Simulation summary

Calculations on tetragonal rutile tin(IV) oxide ((110)-plane biaxial strain: +1.5%, cell clamped out of plane) with r2SCAN yield a ⟨dNN⟩ of 2.081 Å, a minimum first-shell distance around Sn of 2.068 Å and a longest Sn bond length in the first coordination shell of 2.098 Å. Experimentally, C (diamond, Fd-3m) has a static permittivity of 5.5 (undoped). With PBE, we obtain for cubic diamond (carbon) ((111) in-plane biaxial strain of +0.75%) an εs of 5.9. Calculations on TaGe2Sb (space group R3m) with r2SCAN+rVV10 yield an atomic volume of 20.6 Å3/atom. Calculations on W2SSeTe2 (space group P3m1) ((0001) in-plane biaxial strain of -3%) with rev-vdW-DF2 (remark: without LO-TO splitting) yield a highest phonon wavenumber at q = 0 (without LO–TO splitting) of 395 cm^-1. With HSE06@PBE, we obtain for ordered W0.75Mo0.25Se2 (space group Pmm2) ([010] axis strained uniaxially by -3%) a theoretical band gap of 1.06 eV. Calculations on manganese iron phosphide (MnFe3P2) (space group Pm) with PBE yield a largest local spin magnetic moment μ_spin of 2.850 Bohr magnetons. Calculations on Sc3Ga2AlN6 (space group P3m1) with GW (G0W0 from PBE) yield a theoretical band gap of 3.46 eV. With PET-OMat-S (machine-learned potential), we obtain for ordered EuHg0.5Cd0.5 (space group Fm-3m) an enthalpy of formation of -0.48 eV atom⁻¹. Calculations on W2Mo2S5Se3 (space group P3m1) ((0001) in-plane biaxial strain of -1.5%) with PBE+D3(BJ) yield an E_strain of 7.359 meV atom⁻¹ and an average in-plane stress (tensile positive) of -4.254 GPa. With PBEsol, we obtain for sodium bismuth selenide (Na3BiSe4) (space group I-43m) an enthalpy of formation of -0.61 eV atom⁻¹. Measurements on unstrained MgCu2 (Fd-3m) find a volume of 14.42 Å³/atom (diffraction). Calculations on the Mg-Cu compound MgCu2 (space group I4/mmm) ([100] axis strained uniaxially by +3%) with PET-MAD-S 1.6 (machine-learned potential) yield an atomic volume of 13.9 Å3/atom. With PBEsol, we obtain for lead zirconium titanium oxide (Pb3ZrTi2O9) (space group Pm) ((010) in-plane biaxial strain of +1%) (remark: doubtful) a longest Ti bond length in the first coordination shell of 2.267 Å. As measured, LiCl (P63mc) has a = 3.852, c = 6.118 Å (film, 223 K, powder X-ray diffraction). As measured, unstrained LiCl (Fm-3m) has a density of 2.07 g/cm³ (theoretical density). With PBEsol, we obtain for LiCl (space group P63mc) (-0.8% biaxial strain in the (0001) plane) a unit-cell edge length a of 3.851 Å, a c-axis lattice parameter of 6.223 Å, a ρ of 1.762 g/cc, a ⟨dNN⟩ of 2.348 Å, a minimum first-shell distance around Li of 2.348 Å and a longest Li bond length in the first coordination shell of 2.357 Å. With r2SCAN, we obtain for Ba6SiGeO10 (space group I-42m) ((110) in-plane biaxial strain of +1%) a theoretical band gap of 3.85 eV. When Ru (P63/mmc) is measured, the Debye temperature is 580 K (A3). Calculations on hcp elemental ruthenium (space group P63/mmc) with PBEsol yield a ΘD (elastic) of 582.8 K. In experiments on Al (Fm-3m), the bulk modulus is 75.5 GPa (99.996% purity). With r2SCAN, we obtain for alpha-aluminium a compression modulus of 95 GPa. Experiment gives ZrAg (P4/nmm) a volume of 19.85 Å³/atom (diffraction). With MEAM (force field), we obtain for the Zr-Ag compound ZrAg (space group Pm-3m) an atomic volume of 20.2 Å3/atom. Experimentally, unstrained CuInSe2 (chalcopyrite, I-42d) has a = 5.782 Å and a density of 5.77 g/cm³. Calculations on chalcopyrite copper indium selenide (space group I-42d) ((001) in-plane biaxial strain of -0.5%) with PBEsol yield a unit-cell edge length a of 5.738 Å, a c-axis lattice parameter of 11.69 Å, a ρ of 5.805 g/cc, a ⟨dNN⟩ of 2.449 Å, a minimum first-shell distance around Cu of 2.393 Å and a longest Cu bond length in the first coordination shell of 2.393 Å. Calculations on copper aluminum titanium oxide (CuAlTi2O6) (space group R3) ([1-100] axis strained uniaxially by -3%) with MACE-MPA-0+D3(BJ) (machine-learned potential) yield an atomic volume of 9.8 Å3/atom. Calculations on the Nb-W-Mo compound NbW2Mo (space group P4mm) with WC yield a density of states N(E) averaged over approximately EF ± 0.2 eV of 0.452 states/eV per atom and an average electron speed at the Fermi level of 7.388 10⁵ m/s. Calculations on lead bismuth tantalum sulfide (Pb2BiTaS6) (space group C2/m) with HSE06 yield a theoretical band gap of 1.03 eV. With r2SCAN+D3(BJ), we obtain for In4S3Se3 (space group P2/m) a unit-cell edge length a of 6.707 Å, a unit-cell parameter b of 3.877 Å, a c-axis lattice parameter of 9.344 Å, a ρ of 5.416 g/cc, a ⟨dNN⟩ of 2.614 Å and a conventional unit cell angle β of 90.93 degrees. With r2SCAN, we obtain for niobium ruthenium antimonide (NbRuSb) (space group F-43m) (in the unit cell of NbCoSb) (remark: without LO-TO splitting) a highest phonon wavenumber at q = 0 (without LO–TO splitting) of 283 cm^-1. With revPBE, we obtain for BiPd (space group P63/mmc) a density of states N(E) averaged over approximately EF ± 0.2 eV of 0.461 states/eV per atom and an average electron speed at the Fermi level of 8.522 10⁵ m/s. With PBEsol, we obtain for GdGa3O6 (space group Cm) (on the lattice of InGa3O6) a ⟨dNN⟩ of 1.879 Å and a ⟨d⟩ from the Gd site to its 6 NNs of 2.234 Å. With SevenNet-0 (machine-learned potential), we obtain for InGaN2 (space group P63mc) (at 4 GPa) an atomic volume of 12.7 Å3/atom. With Stillinger-Weber (force field), we obtain for ordered ZnS0.8Se0.2 (space group R3m) ([11-20] axis strained uniaxially by -1.5%) an atomic volume of 20.3 Å3/atom. With PBE, we obtain for TiOSe (space group F-43m) (in the unit cell of ZrOSe) (remark: without LO-TO splitting) a highest phonon wavenumber at q = 0 (without LO–TO splitting) of 217 cm^-1. With WC, we obtain for Fe3SSe2 (space group P-3m1) a magnetization M of 0.92 Bohr magnetons per atom. Calculations on ordered Hf0.5Zr0.5N (space group Fdd2) with PBE+rVV10L yield a density of states N(E) averaged over approximately EF ± 0.4 eV of 0.253 states/eV per atom. Calculations on ScBN2 (space group P-6m2) with rev-vdW-DF2 yield a density of states N(E) averaged over approximately EF ± 0.2 eV of 0.510 states/eV per atom and an average electron speed at the Fermi level of 1.731 10⁵ m/s. Calculations on SrTiPt2Ga2 (space group Imm2) (at 0.5 GPa) with PBE yield an atomic volume of 19.9 Å3/atom.